Computed values

When MgAl2O4 spinel [Fd-3m] (+1.2% uniaxial strain along [111]) is calculated with GGA-PBEsol (remark: without LO-TO splitting), the highest zone-center phonon is 736 cm⁻¹. Experimentally, unstrained MgAl2O4 (cubic spinel, Fd-3m) has a highest zone-centre phonon of 768 cm⁻¹ (single crystal, confocal Raman).
When TiWGe2Si2 [C2] is calculated with r²SCAN, the formation energy is -0.21 eV per atom.